According to HSE06 hybrid DFT, the (110) surface of Ta2AuAl (P4/mmm) (film thickness 6.0 Å) (remark: doubtful: it includes the strain energy of another functional's geometry) has a surface energy σ of 2.33 J/m².

According to HSE06 hybrid DFT, Pt at the Ni position in ilmenite NiTiO3 (on 1 of 8 sublattice sites) (remark: not the ground state; doubtful: it includes the strain energy of another functional's geometry) has a ΔE_sub of 4.56 eV.

According to HSE12s, a (001) film of CdHfF6 (about 8 Å thick, with Cl for the outermost F) has a calculated minimum direct band gap of 5.536 eV.

At the DFT (PBEsol) level, VMnCo6 (Amm2) shows a volume per atom of 10.2 Å³/atom.

At the DD-r²SCANH level, CsCuCdSe2 (C2/m) shows a calculated max. energy gap near E_F of 3.399 eV and a calculated E_LUMO − E_HOMO of 3.399 eV.

At the HSE06 hybrid DFT level, a (100) film of YPd2Ga (about 7 Å thick, with silicon in place of the outermost gallium) shows a calculated band gap E_g of 0.00 eV.

At the BLYP level, a neutral vacancy on the Au sublattice (10-fold site) in CaPd4Au8 (C2/m) (26-atom cell, chemical potentials of the pure elements) (remark: doubtful: it includes the strain energy of another functional's geometry) shows a defect formation enthalpy ΔH_f of 0.21 eV.

According to HSE12s, the (11-20) surface of Nb4CuGaC2 (P-6m2) (film thickness 6.2 Å) (remark: doubtful: it includes the strain energy of another functional's geometry) has a surface energy σ of 2.60 J/m².

At the HISS level, the (001) surface of SrMgGe (Pnma) (film thickness 12.7 Å) shows a calculated minimum direct band gap of 0.346 eV.

At the r²SCAN+D3(BJ) level, neutral interstitial Li in CsSrF3 (R-3c) (30-atom cell, chemical potentials of the pure elements) shows a defect formation enthalpy ΔH_f of 1.67 eV.

According to DFT (PBEsol), the (001) surface of KNO2 (P21/c) (10.1 Å film) has a CBM depth below vacuum of 2.70 eV.

According to r²SCAN+SOC, Fe4AlSi3 (P4/mmm) has a D(E) averaged from about 0.4 eV below to about 0.4 eV above E_F of 0.454 states/eV per atom.

According to r2SCAN meta-GGA, the (100) surface of SrZn2Ge2 (P4/nmm) (film thickness 8.7 Å) has a surface energy σ of 0.80 J/m².

According to SevenNet-l3i5 (machine-learned potential), Cu4Bi4Hf2O8Se3S (Amm2) has a heat of formation of -1.41 eV atom⁻¹.

According to PBEsol+SOC, UBi2 (P4/nmm) (remark: not the ground state) has a D(E) averaged from about 0.4 eV below to about 0.4 eV above E_F of 1.779 states/eV per atom, a max. atomic spin moment m_s of 1.551 μB and a largest magnitude of the atomic orbital moment μ_L of 2.912 μB. In experiments on UBi2 (P4/nmm), the ordered moment is 2.1 μB (for U).

According to r²SCAN+rVV10, a neutral Al-on-Cu antisite defect in Rh2PtCuAl8 (C222) (48 atoms per supercell) has a D(E) averaged from about 0.4 eV below to about 0.4 eV above E_F of 0.385 states/eV per atom.